{"formula": "hexagonal palladium germanide Pd₂Ge", "sg": "No. 194", "xc": "DFT (PBEsol)", "N(E) within ~0.2 eV of E_F [states/eV per atom]": 0.524}
{"formula": "rhombohedral chromium iridium silicide CrIr₃Si₄", "sg": "No. 146", "xc": "PET-OMat-S (machine-learned potential)", "ΔE_f [eV atom⁻¹]": -0.48}
{"formula": "monoclinic gallium aluminum arsenide Ga₃AlAs₄", "sg": "No. 8", "case": "+1% biaxial strain in the (001) plane", "xc": "GFN1-xTB (tight binding)", "mean atomic volume [A^3/atom]": 23.7}
{"formula": "trigonal aluminum gallium nitride AlGaN₂", "sg": "No. 156", "xc": "DFT (PBE)", "mean atomic volume [A^3/atom]": 11.4}
{"formula": "cubic barium cadmium fluoride Ba₃CdF₈", "sg": "No. 221", "xc": "HSE06@PBE", "calculated E_gap [eV]": 6.59}
{"formula": "Hf2SnS3Se3", "case": "sheet, +1.5% biaxial strain in its plane", "xc": "DFT (PBE)", "conduction-band effective mass [m₀]": 0.40}
{"formula": "trigonal Te", "xc": "DFT (PBE)", "mean atomic volume [A^3/atom]": 35.1, "measured": "volume = 33.94 Å³/atom (diffraction)"}
{"formula": "fluorite-type NiSi₂", "case": "-1.5% uniaxial strain along [110]", "xc": "DFT (PBEsol)", "mean atomic volume [A^3/atom]": 13.1, "measured": "unstrained NiSi2 (Fm-3m): volume = 13.17 Å³/atom (diffraction)"}
{"formula": "ZrO2", "sg": "Pca21", "case": "+0.5% biaxial strain in the (001) plane", "xc": "rigid-ion Morse (force field)", "remark": "without LO-TO splitting", "highest phonon wavenumber at q = 0 (without LO–TO splitting) [1/cm]": 881, "measured": "unstrained ZrO2 (monoclinic, P21/c): highest zone-centre phonon = 753 cm⁻¹ (powder, Raman spectroscopy)"}
{"formula": "Si5Ge3", "sg": "P-43m", "case": "-1.5% uniaxial strain along [110]", "xc": "GW (G0W0@PBEsol)", "calculated smallest valence-to-conduction band gap at the same k-point [eV]": 0.722}
{"formula": "orthorhombic magnesium zinc oxide MgZnO₂", "sg": "No. 26", "case": "-0.8% uniaxial strain along [100]", "xc": "DFT-LDA", "remark": "doubtful", "hole effective mass (harmonic mean over directions) [m₀]": 1.030}
{"formula": "tetragonal lanthanum silver titanium oxide LaAgTi₂O₆", "sg": "No. 123", "xc": "DFT (PBEsol)", "ΔE_f [eV atom⁻¹]": -2.84}